DFT results

* Cu$_{2}$Cr$_{2}$V$_{2}$O$_{11}$ (C2/m, monoclinic): r²SCAN largest spin moment on one atom 1.740 μB
* sodium nickelate (Cmcm, orthorhombic), antiferromagnetic order between adjacent (001) planes: LDA largest spin moment on one atom 0.675 μB; vs experiment: NaNiO2 (monoclinic Jahn-Teller distorted layered structure, C2/m): ordered moment 1 μB (powder, for Ni, neutron diffraction)
* vanadium ditelluride, ultrathin sheet, keeping the MoTe$_{2}$ lattice: GGA-PBE largest spin moment on one atom 1.361 μB
* gadolinium hexaboride (Pm$\bar{3}$m, cubic): GGA-PBEsol largest spin moment on one atom 6.615 μB; vs experiment: ordered moment 6.9 μB (for Gd, neutron diffraction)